Simulation summary

TiNb5Ga2C2 [#38]
functional: HSE06
density of states within about 0.2 eV of the Fermi level: 0.363 states/eV per atom

Sc4CoCu3 [#123]
functional: HSE06
net moment: 0.1 μB/atom

LuCuO2 [R-3m]
functional: TPSS
remark: doubtful: it includes the strain energy of another functional's geometry
energy of formation: -2.4 eV/atom

Hf4FeCu3 [Pmmm]
functional: PET-OMat-S (machine-learned potential)
energy of formation: -0.2 eV/atom

PtCuO2 [P2/m]
functional: SevenNet-0 (machine-learned potential)
lowest optical phonon at the zone centre (negative if imaginary): -30.80 cm⁻¹

FeNi4PdSb [#123]
functional: PBEsol
volume: 13 Å³/atom

K3CeSb2S8 [#14]
functional: PBEsol
density: 3.036 g/cm³
mean distance to the nearest neighbour: 2.571 Å
lattice constant a: 9.725 Å
lattice constant b: 16.80 Å
lattice constant c: 10.17 Å
β of the conventional cell: 94.18 °

ZnTiN2 [P3m1]
functional: HSE06
mean electron mass: 1.66 m_e

cubic perovskite BaNpO3
functional: PBEsol
remark: doubtful
density of states within about 0.2 eV of the Fermi level: 0.996 states/eV per atom
spin polarisation near the Fermi level: 100 %
largest spin moment on one atom: 2.478 μB

Ag7Cu2 [#139]
functional: PBEsol
energy of formation: 0.0 eV/atom

D019 Ti3Sn [P63/mmc], -1% biaxial strain in the (0001) plane
functional: PET-OMAD-S (machine-learned potential)
energy relative to the unstrained cell: 2.422 meV/atom
mean in-plane stress, positive in tension: -2.202 GPa

Sr4Te3 [R-3m]
functional: HSE12
volume: 41 Å³/atom

Hf5Fe4Cu [#123]
functional: HSE06
volume: 16 Å³/atom

Pt4CuAl3 [#10]
functional: PBEsol
elastic Debye temperature: 315.0 K

Ta8V3CrIr4 [#221]
functional: PET-OMat-S (machine-learned potential)
energy of formation: -0.4 eV/atom

C5H6N2O4 [#2], at 6 GPa
functional: r2SCAN+D3(BJ)
calculated band gap: 3.4 eV

Ti5Ru3 [#123]
functional: HSE06
bulk modulus: 198 GPa

Fe6BSi2 [#189], +3% biaxial strain in the (0001) plane, other dimensions held
functional: PBEsol
calculated band gap: 0.0 eV

TaPtS2Te2 [#10]
functional: LDA
remark: doubtful: it relaxed to a cell whose proportions differ from the given one's by over 8%
density of states within about 0.2 eV of the Fermi level: 0.463 states/eV per atom

Hg3Zn3Se4Te2 [#8]
functional: HSE06
calculated band gap: 0.8 eV

Ga3N2As [#146], on the lattice of Ga3N2P
functional: r2SCAN
mean distance to the nearest neighbour: 2.023 Å
mean distance from the As site to its 4 nearest neighbours: 2.301 Å

Bi4S3Te3 [#8], -3% biaxial strain in the (0001) plane
functional: LDA
mean electron mass: 0.19 m_e

wurtzite ZnS [P63mc], started as wurtzite
functional: Stillinger-Weber (force field)
volume: 20 Å³/atom
lab value: volume 19.81 Å³/atom (diffraction)

RuN3O3Br [#186]
functional: r2SCAN+rVV10
remark: doubtful: it includes the strain energy of another functional's geometry
energy of formation: -0.2 eV/atom